Simulation summary

r²SCAN predicts that orthorhombic Hf2ZrTiO8 (Pmm2, #25) (at a pressure of 1.5 GPa) has a lattice parameter a of 3.521 Å, a cell length b of 7.056 Å, a length of lattice vector c of 5.180 Å, a theoretical density of 8.051 g/cm3, an average nearest-neighbor distance of 1.991 Å and a minimum first-shell distance around Ti of 1.921 Å.

GGA-PBE gives simple cubic Sb (at a pressure of 1 GPa) a lattice parameter a of 3.092 Å, a theoretical density of 6.840 g/cm3 and an average nearest-neighbor distance of 3.092 Å. When Sb (Pm-3m) at ambient pressure is measured, a = 3.16 Å (diffraction). When Sb (hex, R-3m) at ambient pressure is measured, the density is 6.697 g/cm³.

GGA-PBE gives GeSi9C2 (P3m1) (+0.75% biaxial strain in the (0001) plane) a lattice parameter a of 3.676 Å, a length of lattice vector c of 18.27 Å, a theoretical density of 2.714 g/cm3, an average nearest-neighbor distance of 2.169 Å, a minimum first-shell distance around Ge of 2.338 Å and a distance from Ge to its farthest first-shell neighbor of 2.413 Å.

GGA-PBE gives orthorhombic TaW3 (Ama2, #40) (+1.5% [001] uniaxial strain) a lattice parameter a of 5.119 Å, a cell length b of 7.192 Å, a length of lattice vector c of 7.369 Å, a theoretical density of 17.93 g/cm3, an average nearest-neighbor distance of 2.631 Å and a minimum first-shell distance around W of 2.559 Å.

GGA-PBE gives BaSrHfTiO6 (Pmm2) a lattice parameter a of 5.733 Å, a cell length b of 5.737 Å, a length of lattice vector c of 4.160 Å, a theoretical density of 6.641 g/cm3 and an average nearest-neighbor distance of 2.128 Å.

GGA-PBE gives tetragonal Ir2Pd (I4/mmm, #139) (-4.5% [001] uniaxial strain) a lattice parameter a of 2.799 Å, a length of lattice vector c of 11.16 Å, a theoretical density of 18.65 g/cm3, an average nearest-neighbor distance of 2.680 Å, a minimum first-shell distance around Ir of 2.644 Å and a distance from Ir to its farthest first-shell neighbor of 2.799 Å.

GGA-PBE gives Mg6S3Te2Se (P31m) a lattice parameter a of 7.386 Å, a length of lattice vector c of 6.896 Å, a theoretical density of 2.937 g/cm3, an average nearest-neighbor distance of 2.537 Å, a minimum first-shell distance around Te of 2.743 Å and a distance from Te to its farthest first-shell neighbor of 2.821 Å.

GGA-PBE predicts that TiNbN2 (P4/mmm) (-0.75% biaxial strain in the (001) plane) has a lattice parameter a of 3.051 Å, a length of lattice vector c of 4.339 Å, a theoretical density of 6.939 g/cm3, an average nearest-neighbor distance of 2.157 Å, a minimum first-shell distance around Ti of 2.157 Å and a distance from Ti to its farthest first-shell neighbor of 2.169 Å.

GGA-PBE predicts that In5PAs4 (I-4m2) has a lattice parameter a of 4.349 Å, a length of lattice vector c of 30.64 Å, a theoretical density of 5.186 g/cm3, an average nearest-neighbor distance of 2.654 Å, a minimum first-shell distance around In of 2.612 Å and a distance from In to its farthest first-shell neighbor of 2.673 Å.

GGA-PBEsol predicts that monoclinic ZrHfGe2Si2 (C2, #5) (-0.75% [001] uniaxial strain) has a lattice parameter a of 5.107 Å, a cell length b of 8.716 Å, a length of lattice vector c of 5.135 Å, a theoretical density of 7.847 g/cm3, an average nearest-neighbor distance of 2.662 Å and a minimum first-shell distance around Si of 2.645 Å.

r²SCAN gives monoclinic Pt3PdGeSi3 (Pm, #6) ((100) biaxial strain, ε = -1.5%) a lattice parameter a of 5.742 Å, a cell length b of 3.546 Å, a length of lattice vector c of 5.953 Å, a theoretical density of 11.63 g/cm3, an average nearest-neighbor distance of 2.432 Å and a minimum first-shell distance around Si of 2.406 Å.

r²SCAN predicts that trigonal Ca3SiSe (P3m1, #156) has a lattice parameter a of 4.701 Å, a length of lattice vector c of 7.516 Å, a theoretical density of 2.623 g/cm3 and an average nearest-neighbor distance of 2.966 Å.

GGA-PBEsol predicts that rhombohedral InGaAl2O6 (R3, #146) (at a pressure of 7.5 GPa) has a lattice parameter a of 4.959 Å, a length of lattice vector c of 13.37 Å, a theoretical density of 5.851 g/cm3, an average nearest-neighbor distance of 1.892 Å, a minimum first-shell distance around O of 1.849 Å and a distance from O to its farthest first-shell neighbor of 2.096 Å.

GGA-PBE gives monoclinic LiAlW2O8 (P2, #3) ((100) biaxial strain, ε = -0.75%) a lattice parameter a of 4.613 Å, a cell length b of 5.612 Å, a length of lattice vector c of 4.862 Å, a theoretical density of 6.987 g/cm3, an average nearest-neighbor distance of 1.871 Å and a minimum first-shell distance around O of 1.812 Å.

GGA-PBE predicts that trigonal Cd2SeTe (P3m1, #156) ((0001) biaxial strain, ε = -3%) has a lattice parameter a of 4.382 Å, a length of lattice vector c of 7.569 Å, a theoretical density of 5.691 g/cm3, an average nearest-neighbor distance of 2.699 Å, a minimum first-shell distance around Cd of 2.664 Å and a distance from Cd to its farthest first-shell neighbor of 2.843 Å.

r2SCAN+D3(BJ) gives Na2Bi2SO3 (Imm2) a lattice parameter a of 4.649 Å, a cell length b of 4.720 Å, a length of lattice vector c of 14.33 Å, a theoretical density of 5.746 g/cm3 and an average nearest-neighbor distance of 2.331 Å.